Simulation summary

HfZr3O8 (C222) | DFT-PBEsol | static k value 14.8
ordered Sc0.5In0.5N (P3m1), (0001) plane strained biaxially by -2% | DFT-r2SCAN | static k value 11.7
In2ScAlN4 (P3m1) | DFT-PBE (remark: doubtful) | static k value 13.1
gamma-Si3N4 (Fd-3m) | DFT-PBEsol | static k value 12.4 [experimental value: Si3N4 (amorphous): static permittivity = 7.5]
GaN | DFT-PBEsol | static k value 10.4 [experimental value: static permittivity = 9 (300 K)]
Cs2SeBr6 (Fm-3m), +1% equibiaxial strain in (001), other strain components zero | DFT-PBEsol | static k value 8.3
MgSiO3 (C2/m) | DFT (LDA) | static k value 7.2 [experimental value: MgSiO3 (phase not stated): static permittivity = 6 (ceramic, at 1 MHz)]
Sr2NCl (R-3m), (0001) plane strained biaxially by +1% | DFT-PBEsol | static k value 15.7
ZnGaAlSe4 (I-4), at 2 GPa | DFT-r2SCAN | static k value 8.9
spinel CdAl2O4 | DFT-PBEsol | static k value 9.4
zircon-type HfSiO4, under +4.5% shear between [110] and [001] | DFT-PBEsol | static k value 11.9 [experimental value: unstrained HfSiO4 (I41/amd): static permittivity = 9.71 (powder, LCR meter at 1 MHz)]
beta-ZrNCl | PBE+D3(BJ) | static k value 12.3
anti-Ruddlesden-Popper Ca4Sb2O (I4/mmm) | DFT-PBEsol (remark: doubtful) | static k value 28.4
GaAlN2 (Pmc21) | DFT-PBEsol | static k value 9.5
4H-ZnS (P63mc), +1.6% biaxial strain in the (0001) plane, other dimensions held | DFT-PBE | static k value 9.8 [experimental value: unstrained ZnS (cubic, F-43m): static permittivity = 8.2 (single crystal, free (constant stress))]
NaSnP (P6_3mc) | DFT-PBE (remark: doubtful) | static k value 16.1
Ge2SiN4 (Cc), -3% [010] uniaxial strain | DFT-r2SCAN | static k value 10.3
rock-salt MgS (Fm-3m) | DFT-PBEsol | static k value 14.5 [experimental value: static permittivity = 11 (rock salt)]
LiSbO3 (R-3) | DFT-PBEsol | static k value 10.9
β-Ge3N4 (P6_3/m) | DFT-PBEsol | static k value 10.2 [experimental value: Ge3N4 (phase not stated): static permittivity = 6.5 (film)]
AlTaO4 (Cmmm) | DFT-PBEsol | static k value 39.8
ordered Sn0.25Si0.75C (P-43m), (111) plane strained biaxially by -0.5% | DFT-PBEsol | static k value 11.6
RbN3 (P4/mmm) | DFT-PBEsol | static k value 6.2
ordered RbCl0.5Br0.5 (P4/mmm), +3% equibiaxial strain in (001), other strain components zero | DFT-PBE | static k value 14.2